{"compound": "Ti₂TaNbN₄", "space_group": "R3m, rhombohedral", "method": "PET-OMAD-S (machine-learned potential)", "ΔE_f [eV/atom]": -1.56}
{"compound": "GeSi₃O₈", "space_group": "C2, monoclinic", "method": "r²SCAN", "calculated bandgap energy [eV]": 5.54}
{"compound": "Be₂YN₂Cl", "space_group": "P6̄m2, hexagonal", "system": "+0.8% isotropic strain within the (0001) plane", "method": "PET-OMat-S (machine-learned potential)", "total energy per atom referenced to zero strain [meV per atom]": 1.507, "mean in-plane stress σ_∥ (positive = tensile) [GPa]": 2.539}
{"compound": "GaBP2", "space_group": "P3m1", "method": "HSE06@PBE", "calculated bandgap energy [eV]": 1.03}
{"compound": "Ta₆SnGe", "space_group": "Pm3̄, cubic", "system": "+0.5% isotropic strain within the (001) plane", "method": "PBEsol", "volumetric mass density [g/cm³]": 15.05, "mean nearest-neighbor separation [Å]": 2.653, "d_min(Ge–first shell) [Å]": 2.892, "distance from Ge to its farthest first-shell neighbor [Å]": 2.908, "out-of-plane strain normal to (001) [%]": -0.463}
{"compound": "Ta₅NbC₂N₄", "space_group": "Cm, monoclinic", "system": "+1.5% [001] uniaxial strain", "method": "PBE", "electronic density of states near the Fermi level (within about 0.4 eV) [states/eV per atom]": 0.234, "total energy per atom referenced to zero strain [meV per atom]": 3.164, "σ (uniaxial, tension positive) [GPa]": 5.868}
{"compound": "tin selenide", "system": "2D sheet", "method": "HSE06", "calculated minimum direct band gap [eV]": 1.237}
{"compound": "InGa3N4", "space_group": "P63mc", "method": "r²SCAN", "lattice parameter a [Å]": 6.547, "c [Å]": 5.317, "volumetric mass density [g/cm³]": 6.395, "mean nearest-neighbor separation [Å]": 1.975, "d_min(In–first shell) [Å]": 2.124, "distance from In to its farthest first-shell neighbor [Å]": 2.168}
{"compound": "CuAu-I ordered InGaAs2", "space_group": "P-4m2", "method": "MACE-MPA-0 (machine-learned potential)", "elastic tensor component C44 [GPa]": 36.39, "ν (Hill average)": 0.307, "H_V (empirical estimate) [GPa]": 3.714, "longitudinal wave velocity of the polycrystalline aggregate [km s⁻¹]": 4.131, "transverse wave speed c_T in a polycrystalline solid [km s⁻¹]": 2.178, "Debye temperature from elastic wave velocities [K]": 242.3}
{"compound": "fcc copper", "method": "PBEsol", "lattice parameter a [Å]": 3.568, "volumetric mass density [g/cm³]": 9.291, "mean nearest-neighbor separation [Å]": 2.523, "experiment": "a = 3.615 Å (face-centered cubic, 300 K), density = 8.93 g/cm³ (wire)"}
{"compound": "WMo₂N₃", "space_group": "P6₃/mmc, hexagonal", "method": "PBEsol", "electronic density of states near the Fermi level (within about 0.4 eV) [states/eV per atom]": 0.460, "energy difference ΔE with respect to the P6̄m2 ordered configuration [meV per atom]": -2.076}
{"compound": "VReSe4", "space_group": "P-6m2", "system": "on the lattice of MoReSe4", "method": "rev-vdW-DF2", "net spin moment [μB/atom]": 0.19}